DFT results

Crystal & Space group & Case & Functional & Remark & Result & experiment \\
\hline
rutile WO$_{2}$ & - & (100) slab, 10.0-Å-thick slab & DFT (PBEsol) & - & vacuum work function 5.76 eV & WO2 (P21/c): work function = 4.95 eV \\
ordered In$_{0.5}$Ga$_{0.5}$S$_{0.5}$Se$_{0.5}$ & R3m & two-dimensional (2D) nanosheet, 1-layer slab & PBE+D3 & doubtful & conduction band minimum below the vacuum level 3.83 eV & - \\
rock-salt BaO & Fm-3m & (110) surface, 7.9 Å film & HSE06@PBE & - & calculated min. direct gap 3.053 eV & bulk BaO (NaCl type, Fm-3m): smallest direct gap = 3.98 eV (single crystal, 2 K, direct gap at X point) \\
Al$_{4}$CuRu & I422 & - & optB88-vdW & - & near-Fermi-level density of states (DOS, window half-width ≈ 0.2 eV) 0.487 states/eV per atom & - \\
Sn$_{2}$ZnO$_{5}$ & Cmcm & (001) slab, 15.6-Å-thick slab & PBE+D3 & - & ionization potential (IP) 6.48 eV & - \\
MnSe & Fm-3m & (001) surface, 7.7 Å film & DFT-LDA & doubtful & near-Fermi-level density of states (DOS, window half-width ≈ 0.2 eV) 0.809 states/eV per atom & - \\
beta-HfNI & - & two-dimensional (2D) nanosheet, 1-layer slab & r2SCAN meta-GGA & - & conduction band minimum below the vacuum level 4.02 eV & - \\
diamond cubic Si & Fd$\bar{3}$m & - & GW (G0W0 from PBE) & - & calculated energy gap 1.05 eV & band gap = 1.17 eV (0 K) \\
TiO$_{2}$ & Pnma & neutral O vacancy (2-fold site), 24-atom supercell, O-rich conditions & DFT (PBE) & - & formation energy E$_{f}$ 5.85 eV & - \\
L10 CuNi & - & (110) slab, 7.1-Å-thick slab & DFT (PBE) & - & surface energy per unit area 1.84 J/m² & - \\
B2 FeCo & Pm$\bar{3}$m & (110) slab, 11.9-Å-thick slab & MACE-MPA-0 (machine-learned potential) & - & surface energy per unit area 2.43 J/m² & - \\
AlGaO$_{3}$ & R3c & Ge incorporated on the Ga sublattice, 1-in-8 replacement & PET-OMat-S+D3(BJ) (machine-learned potential) & - & ΔE$_{sub}$ 1.89 eV & - \\
ordered Ge$_{0.5}$Si$_{0.5}$P & - & two-dimensional (2D) nanosheet & PBE+D3 & - & ionization potential (IP) 5.84 eV & - \\
ordered SnS$_{1.5}$Se$_{0.5}$ & Cm & two-dimensional (2D) nanosheet, 1-layer slab & PBE0@PBE & - & calculated min. direct gap 2.595 eV & - \\
AlLiO$_{2}$ & P4$_{1}$2$_{1}$2 & neutral Al vacancy, 32-atom supercell & DFT (PBE) & - & calculated largest energy gap near the Fermi level 4.246 eV; calculated HOMO-LUMO gap 0.438 eV & - \\
TaMoO4 & P21/c & (001) surface, 5.0 Å film & DFT (PBE) & - & vacuum work function 5.08 eV & - \\
SnSiC2 & P3m1 & neutral C vacancy (site 1 of 6), 36-atom cell, from the pure elements & DFT (PBEsol) & - & formation energy E$_{f}$ 1.22 eV & - \\
ZrSiO4 & I41/amd & (110) surface, 7.1 Å film & MACE-MPA-0 (machine-learned potential) & - & surface energy per unit area 1.11 J/m² & - \\
cubic SiP$_{2}$ & - & (001) slab, 8.5-Å-thick slab & r2SCAN meta-GGA & - & vacuum work function 5.10 eV & - \\
ordered TiMo$_{0.5}$W$_{0.5}$H & Cm & - & DFT (PBEsol) & - & near-Fermi-level density of states (DOS, window half-width ≈ 0.4 eV) 0.617 states/eV per atom & - \\
AgCo3 & Pm-3m & - & PET-OMat-S (machine-learned potential) & - & heat of formation 0.35 eV per atom & - \\
MnNa$_{2}$Cl$_{4}$ & Pbam & - & PET-OMat-S (machine-learned potential) & - & cell volume per atom 23.3 Å³/atom & volume = 22.66 Å³/atom (diffraction) \\
SnHfS$_{4}$ & Pc & - & DFT (PBEsol) & - & CBM effective mass 0.55 m_0 & - \\
2H-WS$_{2}$ & - & neutral W vacancy, 24-atom supercell & r²SCAN+D3(BJ) & - & mean outward displacement of first-shell atoms from the defect site 0.017 angstrom; maximum host-atom displacement 0.096 angstrom & - \\
SrGaSiH & P3m1 & - & DFT (PBEsol) & - & cell volume per atom 18.1 Å³/atom & volume = 19.00 Å³/atom (diffraction) \\
ordered Hg$_{0.75}$Zn$_{0.25}$Se$_{0.5}$Te$_{0.5}$ & Pm & - & HSE03 & doubtful: the step to a band edge, which was taken from another method's bands, may not hold here & calculated energy gap 0.00 eV & - \\
ordered WS$_{0.25}$Se$_{1.75}$ & P3m1 & Fe incorporated on the W sublattice (site 1 of 4), 1-in-12 replacement & MACE-MPA-0+D3(BJ) (machine-learned potential) & - & ΔE$_{sub}$ 1.31 eV & - \\
Al$_{3}$Ga$_{2}$InP$_{5}$N & Cm & - & PET-MAD-S 1.6 (machine-learned potential) & - & isotropic shear modulus μ (Hill approximation) 48.36 GPa; Young's modulus E in the Hill approximation 122.2 GPa; largest normal-mode wavenumber at the simulation cell's Brillouin-zone center 616.7 1/cm; mixing enthalpy with respect to P1 InGa$_{2}$Al$_{3}$P$_{6}$ and P1 InGa$_{2}$Al$_{3}$N$_{6}$ 112.3 meV per atom; ν$_{VRH}$ 0.263; empirically estimated Vickers hardness 7.303 GPa & - \\
O'3-NaNiO2 & C2/m & - & HSE06 hybrid DFT & - & net magnetization 0.25 Bohr magnetons per atom & - \\
cristobalite-type GeO$_{2}$ & P4$_{1}$2$_{1}$2 & (001) slab, 5.4-Å-thick slab & PBEsol+D3(BJ) & - & calculated energy gap 2.03 eV & bulk GeO2 (rutile, P42/mnm): band gap = 4.68 eV \\
ordered Sr$_{0.5}$Ca$_{0.5}$Te & P4/mmm & (110) slab, 9.7-Å-thick slab & HSE06@PBE & - & ionization potential (IP) 5.00 eV & - \\
Cs$_{4}$Ag$_{2}$SbBi & Amm2 & - & PET-MAD-S 1.6 (machine-learned potential) & - & isotropic shear modulus μ (Hill approximation) 5.98 GPa; Young's modulus E in the Hill approximation 15.81 GPa; largest normal-mode wavenumber at the simulation cell's Brillouin-zone center 175.8 1/cm & - \\